First-principles data

Within r2SCAN meta-GGA, tetragonal Al5PdY [P4/mmm] is found to have a lattice constant a of 4.305 angstrom, a cell length c of 6.876 angstrom, a crystal density of 4.302 g/cm3, a mean distance to the closest neighbouring atom of 2.677 angstrom, a minimum first-shell distance around Y of 2.978 angstrom and a first-shell Y bond distance (max.) of 3.044 angstrom.
CrCo3S4 [P-43m] was studied in r2SCAN meta-GGA, where its lattice constant a equals 5.083 angstrom, its crystal density equals 4.515 g/cm3, its mean distance to the closest neighbouring atom equals 2.164 angstrom, its minimum first-shell distance around Co equals 2.185 angstrom and its first-shell Co bond distance (max.) equals 2.185 angstrom.
monoclinic C6H8N2O2 [P21/c] (-1% biaxial strain in the (010) plane) was studied in HSE06+D3, where its lattice constant a equals 4.050 angstrom, its b-axis length equals 8.901 angstrom, its cell length c equals 8.697 angstrom, its crystal density equals 1.523 g/cm3, its mean distance to the closest neighbouring atom equals 1.161 angstrom and its minimum first-shell distance around O equals 1.286 angstrom. In the lab, C6H8N2O2 (P21/c) shows a = 3.997, b = 8.918, c = 8.925 Å (single crystal, 173 K, single-crystal X-ray diffraction, on the paper's own axes).
Within DFT (PBEsol), Sm4SbSe3 [I4/mmm] (-1% biaxial strain in the (001) plane) is found to have a lattice constant a of 6.006 angstrom, a cell length c of 12.11 angstrom, a crystal density of 7.300 g/cm3, a mean distance to the closest neighbouring atom of 2.984 angstrom, a minimum first-shell distance around Se of 2.952 angstrom and a first-shell Se bond distance (max.) of 3.028 angstrom.
Within r2SCAN+D3(BJ), C8H8Br4 [P21/c] (at 0.5 GPa) is found to have a lattice constant a of 6.468 angstrom, a b-axis length of 12.18 angstrom, a cell length c of 8.073 angstrom, a crystal density of 2.785 g/cm3, a mean distance to the closest neighbouring atom of 1.300 angstrom and a minimum first-shell distance around C of 1.087 angstrom. Experiment gives C8H8Br4 (P21/c) a = 6.603 Å (173 K, X-ray diffraction, on the paper's own axes).
Within r2SCAN meta-GGA, hexagonal AuMgB4 [P6/mmm] is found to have a lattice constant a of 3.080 angstrom, a crystal density of 7.357 g/cm3 and a mean distance to the closest neighbouring atom of 2.033 angstrom.
Within r2SCAN meta-GGA, tetragonal NiV [P4/mmm] (+0.5% uniaxial strain along [001]) is found to have a lattice constant a of 2.498 angstrom, a cell length c of 3.728 angstrom, a crystal density of 7.825 g/cm3, a mean distance to the closest neighbouring atom of 2.498 angstrom, a minimum first-shell distance around Ni of 2.498 angstrom and a first-shell Ni bond distance (max.) of 2.568 angstrom.
Within r2SCAN+D3(BJ), monoclinic ordered Sn0.75Ge0.25SSe [P2/m] is found to have a lattice constant a of 6.115 angstrom, a b-axis length of 3.685 angstrom, a cell length c of 12.74 angstrom, a crystal density of 5.049 g/cm3, a mean distance to the closest neighbouring atom of 2.562 angstrom and a conventional unit cell angle β of 90.72 deg.